First-principles data

compound & symmetry & case & theory & remark & result & experimental value \\
\hline
Pt3TiSSe7 & #8 & Sb-for-Pt substitution (site 3 of 3), 1 in 6 & HSE06+D3(BJ) & - & theoretical gap between the highest occupied and lowest unoccupied levels 0.000 eV & - \\
Ni5Pt6Si & #12 & Fe-for-Ni substitution (site 3 of 3), 1 in 15 & DFT (r2SCAN) & doubtful: the run may have ended in a false, metastable or unconverged electronic or spin state & energy of substitution -0.63 eV & - \\
Co3VZr2 & #194 & - & DFT (r2SCAN) & - & density of electronic states g(E) within roughly 0.4 eV on either side of the Fermi level 0.965 states/eV per atom & - \\
SrSbO3 & R3 & - & hybrid DFT (HSE06) & - & average volume per atom 15.5 Å3/atom & - \\
TaSeTe & #156 & free-standing 2D crystal, 1 layer & TM & doubtful: it includes the strain energy of another functional's geometry & E_form -0.53 eV/atom & - \\
Pt3Ru & #123 & (110) face, 3.9 Å film & DFT (r2SCAN) & - & mean distance to the closest neighbouring atom 2.583 angstrom; distance between the top and bottom atomic planes of the slab 1.924 angstrom; shortest nearest-neighbor distance 2.427 angstrom & - \\
SnCs3PSe7 & #2 & - & PBE0 & - & theoretical maximum bandgap in the neighbourhood of the Fermi energy 3.059 eV; theoretical gap between the highest occupied and lowest unoccupied levels 3.059 eV & band gap = 2.09 eV (triclinic) \\
Sc5CSe4 & I4/m & neutral Sc interstitial, 30-atom cell & DFT (r2SCAN) & - & largest atomic shift in the host crystal 1.052 angstrom & - \\
AlGa5Mg6 & #71 & - & DFT (PBEsol) & - & elastic Debye temperature θD 330.6 K & - \\
Bi2ZnBa2 & #36 & - & hybrid DFT (HSE06) & - & average volume per atom 38.5 Å3/atom & Bi2ZnBa2 (Ibam): volume = 36.96 Å³/atom (200 K, diffraction) \\
Ag6Al & - & (101) film, about 9 Å thick ({771} on the underlying cubic axes), with Zn for the outermost Ag & hybrid DFT (HSE06) & - & vacuum work function 4.04 eV & - \\
Sr2Ag3ZnAl4 & P-4m2 & - & PET-OMAD-S (machine-learned potential) & - & E_form -0.26 eV/atom & - \\